When Ta2Nb7 (space group C2/m) (pressurized to 2 GPa) is calculated with hybrid DFT (HSE06), the atomic volume is 18 Å³ per atom.

We ran PET-OMat-S (machine-learned potential) on AgCu7 (space group P2/m) and found that its atomic volume is 13 Å³ per atom.

We ran MS2 on Pd3Ge (space group Fm-3m) and found that its atomic volume is 14 Å³ per atom.

When CdSiP2 chalcopyrite is calculated with DFT (PBEsol), the atomic volume is 21 Å³ per atom.

When ordered Cs0.5Rb0.5O (space group C222_1) (C2 atomic arrangement with 75% mixed pairs) is calculated with DFT (PBEsol), the atomic volume is 24 Å³ per atom.

When Sn2C13Si (space group P3m1) is calculated with GFN1-xTB (tight binding), the atomic volume is 8 Å³ per atom.

We ran hybrid DFT (HSE06) on LaMnSi2 (space group Cmcm) (remark: doubtful) and found that its atomic volume is 20 Å³ per atom. When it is measured, the volume is 18.86 Å³/atom (293 K, diffraction).

When Cs2SiH6 (space group Fm-3m) is calculated with GAM, the atomic volume is 18 Å³ per atom.

When Rb2PbTe2 (space group Ibam) (-0.75% biaxial strain in the (001) plane) is calculated with PET-OMat-S (machine-learned potential), the atomic volume is 48 Å³ per atom.

When MgHg4Zn3Se8 (space group P3m1) is calculated with DFT (r2SCAN), the atomic volume is 26 Å³ per atom.

When InAl3N3As (space group P3m1) is calculated with DFT (r2SCAN), the atomic volume is 14 Å³ per atom.

When Ba2Au2Zn (space group C2/m) (+0.8% biaxial strain parallel to (001)) is calculated with hybrid DFT (HSE06), the atomic volume is 31 Å³ per atom.